Calculations on Na₂TaNbO₆ [P4/m] with MACE-MPA-0+D3(BJ) (machine-learned potential) yield a bulk elastic modulus of 141 GPa.

Calculations on neutral antisite Sc on the In sublattice (Sc_{In}) in ScCu₃In₂O₆ [C2/m] (36-atom host supercell) with PBEsol yield a theoretical maximum bandgap in the neighbourhood of the Fermi energy of 1.263 eV and a theoretical occupied-unoccupied gap of 1.263 eV.

Calculations on Ni on a lattice site (Ni_{Mo}) in molybdenum [Im3̄m] (site fraction 1/32) with PBE yield a unit-cell edge length a of 3.153 Å, a ⟨d⟩ from the doped site to its 8 NNs of 2.744 Å and a change in cell volume per atom of -0.792 %.

With WC, we obtain for the (001) surface of ZrNbP [Pnma] (16.5 Å film) a density of electronic states g(E) within roughly 0.2 eV on either side of the Fermi level of 0.511 states/eV per atom.

With PBEsol, we obtain for the (100) surface of AgAuTe [Cmcm] (6.6 Å film) an EA of 4.18 eV.

With PBEsol, we obtain for lanthanum dititanate pyrochlore an E_f of -3.41 eV/atom.

Calculations on MnVP₂ [Pmn2₁] with PBE yield a density of electronic states g(E) within roughly 0.2 eV on either side of the Fermi level of 0.730 states/eV per atom.

With r²SCAN, we obtain for GaSnTe₂(110) [P4/mmm] (film thickness 15.2 Å) a density of electronic states g(E) within roughly 0.2 eV on either side of the Fermi level of 0.455 states/eV per atom.

Calculations on a Bi dopant on a Se site (Bi_{Se}) in ZrTiS₃Se [P3m1] (site fraction 1/4) with SevenNet-l3i5 (machine-learned potential) (remark: doubtful: it includes the strain energy of another functional's geometry) yield a ΔE_sub of 2.29 eV.

With r²SCAN, we obtain for the neutral Si vacancy (V_{Si}) (9-fold site) in HfReSi [P31m] (27-atom host supercell) a density of electronic states g(E) within roughly 0.4 eV on either side of the Fermi level of 0.408 states/eV per atom.

With PBE, we obtain for Sn substituting for As (site 2 of 3) in In4PAs3 [Cmm2] (16.7% Sn) a unit-cell edge length a of 8.687 Å, a unit-cell parameter b of 17.59 Å, a c lattice constant of 6.212 Å, a ⟨d⟩ from the doped site to its 4 NNs of 2.811 Å and a change in cell volume per atom of 3.006 %.

With r²SCAN, we obtain for an isolated sheet of carbon [Fmmm] (2L) an E_vac − EF of 4.24 eV. Measurements on C (graphene, P63/mmc) find a work function of 4.6 eV (monolayer).

With PBEsol, we obtain for orthorhombic nickel germanide(100) (film thickness 5.3 Å) an E_vac − EF of 4.47 eV.

With PBE+D3, we obtain for ordered Mg₀.₅Zn₀.₅O(112̄0) [P3m1] (film thickness 6.6 Å) a VBM depth below vacuum of 5.56 eV.

Calculations on rock-salt quicklime [Fm3̄m] with HSE06@PBE yield a theoretical VBM–CBM gap of 5.61 eV. Experimentally, it has a band gap of 7.0 eV.

With vdW-DF-cx, we obtain for the neutral Sn vacancy (V_{Sn}) (site 3 of 3) in ordered Sn₀.₃Ge₀.₆Si₀.₁ [Cm] (30-atom supercell, elemental reference states) (remark: doubtful: it includes the strain energy of another functional's geometry) a formation energy of 1.88 eV.

Calculations on potassium bismuth sulfide [R3̄m] with HSE06@PBE yield a theoretical VBM–CBM gap of 2.11 eV. In the lab, it shows a band gap of 1.55 eV (powder, diffuse reflectance).

With WC, we obtain for GeSi₂O₆ [C2/c] (remark: doubtful: it includes the strain energy of another functional's geometry) an E_f of -2.35 eV/atom.

With PBE, we obtain for Ru2Ni2SnGeSi2 [Pm] an E_f of -0.34 eV/atom.

Calculations on lithium magnesium nitride(101) [P4₂/mmc] (film thickness 8.6 Å) with PBEsol yield a surface energy γ of 0.79 J/m².

With r²SCAN, we obtain for the neutral N vacancy (V_{N}) (next to 4 Nb and 2 Ti) in Ti₂NbN₃ [I4/mmm] (30-atom supercell, elemental reference states) (remark: doubtful: it includes the strain energy of another functional's geometry) a formation energy of 1.30 eV.

With PBEsol, we obtain for Hf₂Al [I4/mcm] a unit-cell edge length a of 6.748 Å, a c lattice constant of 5.205 Å, a theoretical density of 10.76 g/cm^3, a mean NN distance of 2.785 Å and an avg. distance from Al to its 10 NNs of 2.822 Å. Experiment gives it a = 6.776, c = 5.372 Å and a density of 10.283 g/cm³ (X-ray).

With PBEsol, we obtain for N substituting for O (site 2 of 3) in NbTi3O8 [Cmmm] (6.25% N) a density of electronic states g(E) within roughly 0.4 eV on either side of the Fermi level of 0.403 states/eV per atom.

With r²SCAN, we obtain for NbVO₅(100) [Pmn2₁] (film thickness 3.7 Å) a theoretical minimum direct band gap of 2.708 eV.